Calculated properties

Formula  Symmetry  System  Functional  Average volume per atom [Å3/atom]  lab value
GdSF  P4/nmm  -  MACE-MPA-0 (machine-learned potential)  17.2  volume 16.75 Å³/atom (diffraction)
NiS2  P63mc  -1.2% uniaxial strain along [11-20]  rVV10  16.7  unstrained NiS2 (Pa-3): volume 15.32 Å³/atom (295 K, diffraction)
Ge₄Si₃  No. 160  -  SevenNet-0 (machine-learned potential)  22.1  -
BaVCoP₂  No. 119  -  MACE-MPA-0 (machine-learned potential)  19.4  -